GGA-PBE run on (010)-oriented Ge2 Ni1 Pd1 surface (space group P2_1/m), 7.1 Å slab finished: workfunction = 4.47 eV
GGA-PBE run on (11-20)-oriented Li3 Sb1 surface (space group P6_3/mmc), 6.8 Å slab finished: ionisation energy = 3.94 eV [observed: Li3 Sb1 (α, Na3As type, P63/mmc): ionisation energy = 3.9 eV (photoemissive threshold)]
HSE run on RbNaTiF6 (space group F-43m), (110) surface, 9.0 Å film finished: computed min. direct gap = 6.328 eV
SevenNet-0 (machine-learned potential) run on B20 MnSi (space group P213) finished: volume per atom = 11.6 Å³ per atom [observed: volume = 11.82 Å³/atom (diffraction)]
GGA-PBE run on (11-20)-oriented Cd2 Mg1 Se1 Te2 surface (space group P3m1), 9.1 Å slab finished: computed energy gap = 1.57 eV
PET-OMAD-S (machine-learned potential) run on Mo2 Ta2 W1 (space group Fmmm) finished: heat of formation = -0.04 eV atom⁻¹
PBE+D3(BJ) run on Mo1 S1 Se3 W1 (space group Cm), antimony-for-sulfur substitution (next to 1 Mo and 2 W), 1 in every 4 substituted finished: a = 25.79 Å, b-axis lattice constant = 3.274 Å, unit-cell parameter c = 5.665 Å, mean dopant-site bond length (CN = 3) = 2.729 Å, lattice volume change on a per-atom basis = 1.208 %
GGA-PBEsol run on (100)-oriented monoclinic InGaO3 surface (space group C2/m), 12.7 Å slab finished: avg. NN distance rNN = 1.908 Å, film thickness (nucleus to nucleus) = 10.64 Å, shortest interatomic distance d_min = 1.826 Å
GGA-PBE run on (001)-oriented Ge1 Ni1 Pd1 surface (space group P4/nmm), 12.4 Å slab (remark: doubtful: it includes the strain energy of another functional's geometry) finished: surface energy per unit area = 1.00 J m-2
r²SCAN run on Cd5 S5 Se1 Zn1 (space group P2) finished: computed widest gap in the density of states around EF = 1.586 eV, computed E_LUMO − E_HOMO = 1.586 eV
GGA-PBEsol run on F1 Mg1 N1 Zn1 (space group P-6m2) finished: heat of formation = -1.31 eV atom⁻¹
PW91 run on Ge2SSe3 (space group C2) finished: computed widest gap in the density of states around EF = 1.814 eV, computed E_LUMO − E_HOMO = 1.814 eV
HSE run on LaP3O9 (space group C2221), neutral O vacancy (site 1 of 5), 26-atom cell finished: computed widest gap in the density of states around EF = 7.168 eV, computed E_LUMO − E_HOMO = 7.168 eV
GGA-PBEsol run on Ta2TiC3 (space group Immm), (001) surface, 18.8 Å film (remark: doubtful: it includes the strain energy of another functional's geometry) finished: surface energy per unit area = 4.11 J m-2
GGA-PBEsol run on (001)-oriented CrB-type BaPb surface (space group Cmcm), 14.4 Å slab finished: workfunction = 2.99 eV
MACE-MPA-0 (machine-learned potential) run on LiRuGa2 (space group Fm-3m), (110) surface, 8.6 Å film finished: surface energy per unit area = 0.88 J m-2